Simulation summary

Calculations on Rb2SnH6 in P-3m1 (on the lattice of K2SnH6) with DFT (PBEsol) yield a softest optical mode frequency at q = 0 (negative if unstable) of 88.02 cm-1. Calculations on L12 PtCu<sub>3</sub> ([110] axis strained uniaxially by +3%) with r2SCAN meta-GGA yield a N(E) within ~0.2 eV of E<sub>F</sub> of 0.433 states/eV per atom, a mean carrier speed at the Fermi energy of 6.101 10⁵ m/s, a ΔE vs. the undeformed cell of 5.273 meV per atom and a stress along the uniaxial loading direction (positive for tension) of 4.207 GPa. With DFT (PBEsol), we obtain for Ca<sub>5</sub>Cd in P4/mmm a N(E) within ~0.4 eV of E<sub>F</sub> of 1.026 states/eV per atom and a Γ-point frequency of the computational cell's topmost phonon branch of 170.9 cm-1. Calculations on RbKMgH<sub>4</sub> in I4mm (under an applied pressure of 15 GPa) with PBEsol+D4 yield a volume per atom of 11.4 Å³ per atom. Calculations on magnesium peroxide (MgO<sub>2</sub>) in Pa-3 ((001) in-plane biaxial strain of -1%) with DFT-LDA yield a ΔE vs. the undeformed cell of 1.972 meV per atom and a mean in-plane stress (negative in compression) of -3.315 GPa. Calculations on ordered Ba<sub>0.8</sub>Ca<sub>0.2</sub>Te in I4/mmm with PET-OMat-S (machine-learned potential) yield a G<sub>Hill</sub> of 16.86 GPa, a VRH-averaged elastic modulus E of 42.37 GPa, a stiffness matrix element C11 of 49.94 GPa, a stiffness matrix element C12 of 26.94 GPa, a stiffness matrix element C13 of 9.87 GPa and a stiffness matrix element C33 of 67.77 GPa. Calculations on YBiO<sub>4</sub> in P2/c with MACE-MPA-0 (machine-learned potential) yield an incompressibility of 118 GPa. Calculations on NaTl2InBr4 in P2/m with DFT (PBEsol) yield an E<sub>form</sub> of -1.02 eV per atom. With N12-SX, we obtain for Ag<sub>3</sub>TaS<sub>3</sub>Te in R3m a calculated smallest direct gap of 2.987 eV. With r2SCAN meta-GGA, we obtain for Zr2PtRuSi2 in Pmn2_1, No. 31 (remark: without LO-TO splitting) a highest optical phonon frequency at Γ of 384 cm-1. Calculations on Pb<sub>5</sub>Si<sub>3</sub> in Cm with PET-OMAD-S (machine-learned potential) yield a volume per atom of 32.3 Å³ per atom. With evGW@r²SCAN, we obtain for ordered Ba<sub>0.5</sub>Ca<sub>0.5</sub>MoO<sub>4</sub> in I-4 a calculated band gap E<sub>g</sub> of 6.65 eV. Calculations on Ruddlesden-Popper Ba<sub>2</sub>ZrO<sub>4</sub> ((001) in-plane biaxial strain of -4.5%) with SevenNet-l3i5+D3(BJ) (machine-learned potential) yield a ΔE vs. the undeformed cell of 58.22 meV per atom and a mean in-plane stress (negative in compression) of -13.45 GPa. Calculations on cadmium oxide (CdO) in P3m1 with DFT (PBEsol) yield a volume per atom of 16.1 Å³ per atom. Measurements on CdO (Fm-3m) find a volume of 12.94 Å³/atom (diffraction). With PET-OMat-S (machine-learned potential), we obtain for ordered In<sub>0.5</sub>Al<sub>0.25</sub>Ga<sub>0.25</sub>Te in Cm a v<sub>t</sub> (polycrystal) of 1.369 km/s and a Debye characteristic temperature from elastic data of 140.2 K. Calculations on molybdenum diselenide (MoSe<sub>2</sub>) in P6<sub>3</sub>mc with rVV10 yield a volume per atom of 21.0 Å³ per atom. With DFT (PBEsol), we obtain for PbSi<sub>4</sub>O<sub>9</sub> in C2 (remark: without LO-TO splitting) a highest optical phonon frequency at Γ of 1034 cm-1. Calculations on ordered LaAl<sub>0.25</sub>Ga<sub>0.75</sub> in Cm ((001) in-plane biaxial strain of -2%) with CHGNet 0.3.0 (machine-learned potential) (remark: doubtful: it relaxed to a cell whose proportions differ from the given one's by over 8%; without LO-TO splitting) yield a highest optical phonon frequency at Γ of 204 cm-1. With DFT (PBEsol), we obtain for Pt7Ag in Fm-3m (on the lattice of Pt7Ni) (remark: doubtful) a N(E) within ~0.2 eV of E<sub>F</sub> of 1.239 states/eV per atom. Calculations on CsMg<sub>4</sub>PAs<sub>2</sub> in P4/mmm (under an applied pressure of 1.5 GPa) with DFT-LDA (remark: without LO-TO splitting) yield a highest optical phonon frequency at Γ of 331 cm-1. With DFT (PBEsol), we obtain for Sr<sub>2</sub>LaFeO<sub>6</sub> in Fm-3m (with the lattice vectors of Ba<sub>2</sub>LaFeO<sub>6</sub>) a largest single-site spin moment (m<sub>max</sub>) of 2.364 μB. Calculations on Ba<sub>3</sub>Be<sub>3</sub>As<sub>2</sub>PH<sub>3</sub> in R3 with r2SCAN meta-GGA yield an average electronic part of the relative permittivity of 8.204 and an isotropically averaged refractive index n(λ → ∞) of 2.864. Calculations on Nb<sub>2</sub>Ga<sub>5</sub>Pd in C222 with MACE-MPA-0 (machine-learned potential) yield an incompressibility of 139 GPa. With r2SCAN meta-GGA, we obtain for Zr<sub>6</sub>CB<sub>5</sub> in P4/mmm a phonon-limited in-plane resistivity ρ<sub>ab</sub> at room temperature of 11.24 micro-ohm cm, a c-axis electron-phonon resistivity at room temperature of 15.43 micro-ohm cm, a total EPC strength λ of 0.463 and an electron MFP at room temperature of 7.382 nm. Calculations on Cd4SeSPo2 in I-4 with r2SCAN meta-GGA yield a lattice parameter a of 6.382 angstrom, a c of 12.67 angstrom, a ρ<sub>calc</sub> of 6.300 g cm⁻³ and a ⟨d<sub>NN</sub>⟩ of 2.667 angstrom. Calculations on Ti2PtS4Se2 in P3m1 with rVV10 yield a softest optical mode frequency at q = 0 (negative if unstable) of 25.10 cm-1. Calculations on CsSnF<sub>2</sub>Br in Cm ([010] axis strained uniaxially by +0.75%) with DFT (PBEsol) yield a volume per atom of 29.9 Å³ per atom. Calculations on HfNbC<sub>2</sub> in R-3m ((11-20) in-plane biaxial strain of +3%) with HSEsol yield a mean carrier speed at the Fermi energy of 7.200 10⁵ m/s. Calculations on Pd<sub>5</sub>Sn<sub>7</sub> in I4mm with DFT (PBEsol) yield a stiffness matrix element C33 of 145.5 GPa, a stiffness matrix element C44 of 26.36 GPa, a Poisson's ratio ν<sub>H</sub> in the Hill approximation of 0.355, a longitudinal sound velocity v<sub>l</sub> (polycrystalline) of 4.032 km/s, a v<sub>t</sub> (polycrystal) of 1.912 km/s and a Debye characteristic temperature from elastic data of 233.6 K. With r²SCANh, we obtain for TaGaF<sub>6</sub> in Fm-3m a volume per atom of 23.3 Å³ per atom. Calculations on HfMo<sub>3</sub>Zr<sub>2</sub>C<sub>2</sub>N<sub>4</sub> in Amm2 with r2SCAN meta-GGA yield a N(E) within ~0.4 eV of E<sub>F</sub> of 0.481 states/eV per atom and a Γ-point frequency of the computational cell's topmost phonon branch of 704.1 cm-1. Calculations on Au<sub>2</sub>CoSnS<sub>4</sub> in I-42m with DFT-LDA yield a calculated band gap E<sub>g</sub> of 0.00 eV.